Simulation summary

According to PET-MAD-S 1.6+D3(BJ) (machine-learned potential), a neutral Al_i center in indium gallium aluminum antimonide In2GaAlSb4 (Pm, #6) (32-atom cell, chemical potentials of the pure elements) has a formation energy E_f of 1.31 eV.
At the GGA-PBE level, In substituting for Si (next to 1 Co and 3 Ni) in Co2NiSi6 (P-3m1) (16.7% In) shows a DOS within ~0.4 eV of EF of 0.347 states/eV per atom.
According to LDA, a neutral Li_i center in Al2AsP (P-4m2, #115) (64-atom cell, chemical potentials of the pure elements) has a formation energy E_f of -0.04 eV.
At the r²SCAN+D3(BJ) level, a two-dimensional (2D) nanosheet of WSSe (P-3m1, #164) (2-layer stack) shows a hole eff. mass (directional harmonic avg.) of 0.783 mₑ.
According to r²SCAN, the (11-20) surface of WC-type molybdenum phosphide (9.6-Å-thick slab) has a DOS within ~0.2 eV of EF of 0.825 states/eV per atom.
According to MEAM (force field), the (110) surface of NiCoAl (F-43m) (9.7 Å film) has a surface energy per unit area of 1.11 J/m^2.
According to MS2, Ti substituting for Nb in HfTaNbC3 (I4mm) (1 in 5) has a DOS within ~0.4 eV of EF of 0.296 states/eV per atom.
According to BLYP, the (010) surface of FeNiB2 (Pmn21) (5.1 Å film) has a DOS within ~0.2 eV of EF of 1.048 states/eV per atom.
According to HSE06, a two-dimensional (2D) nanosheet of hafnium diselenide (HfSe2) has an electron affinity (EA) of 4.77 eV.
According to GGA-PBE, the (001) surface of GeSiO4 (P21/c, #14) (4.7-Å-thick slab) has a mean NN distance of 1.662 angstrom, a film thickness measured between the outermost atomic centers of 4.029 angstrom and a minimum nearest-neighbour distance of 1.620 angstrom.
According to PET-OMAD-S (machine-learned potential), Sn2W2S4Te3Se (P3m1, #156) (remark: doubtful: it includes the strain energy of another functional's geometry) has a formation energy referenced to the P3m1 phases of SnWS2Se2 and SnWS2Te2 of 26.56 meV/atom.
At the GGA-PBE level, Tl3Cl2I (P-6m2, #187) shows a unit-cell parameter a of 4.595 angstrom and a lattice parameter c of 12.40 angstrom.
According to GGA-PBEsol, a slab model of the (101) surface of barium manganese phosphide BaMn2P2 (slab thickness of about 7 Å) has a unit-cell parameter a of 3.764 angstrom, a b lattice parameter of 13.19 angstrom, a mean NN distance of 2.417 angstrom and a thickness between the outermost atoms of 6.041 angstrom.
At the PBE+D3(BJ) level, the (001) surface of Li-Zn compound LiZn (Fd-3m, #227) (8.9-Å-thick slab) shows a DOS within ~0.2 eV of EF of 0.384 states/eV per atom.
According to r²SCAN, CsCuCl2Br (Cmcm, #63) has a magnetic moment of 0.20 μB per atom.
At the GGA-PBE level, δ-Ni2Al3 shows a mean atomic volume of 13.9 Å3/atom.
According to r²SCAN, a Bi_Sn center in a sheet of tin diselenide (SnSe2) (25% Bi doping) has a WF of 5.88 eV.
According to GGA-PBEsol, 6R-calcium disilicide (R-3m, #166) has a mean atomic volume of 21.3 Å3/atom. When CaSi2 (P-3m1) is measured, the volume is 22.25 Å³/atom (diffraction).
According to BLYP, the magnesium zinc oxide MgZn2O3 (P63mc, #186) has a calculated largest Eg near the Fermi energy of 1.718 eV and a calculated HOMO-LUMO gap of 1.718 eV. When MgZn2O3 (alloy, P63mc) is measured, the band gap is 3.99 eV (film, optical transmission).
According to r²SCAN, the K-Hg compound KHg2 (Imma, #74) has a mean atomic volume of 31.7 Å3/atom. In experiments on it, the volume is 30.55 Å³/atom (diffraction).
At the GGA-PBEsol level, the (010) surface of Nb2AsP (Pc) (4.8 Å film) shows a surface energy per unit area of 1.96 J/m^2.
According to r²SCAN+SOC, an In_Sn center in tin germanide SnGe9 (R3m, #160) (1 of 4 replaced) has a DOS within ~0.4 eV of EF of 0.069 states/eV per atom.
At the r²SCAN level, the (11-20) surface of niobium zirconium nitride NbZrN2 (P-6m2, #187) (7.6-Å-thick slab) shows a DOS within ~0.2 eV of EF of 0.560 states/eV per atom.
According to GGA-PBE, the Na-In compound NaIn (Pm-3m, #221) has a DOS within ~0.2 eV of EF of 0.522 states/eV per atom and an average Fermi velocity of 10.56 10⁵ m/s.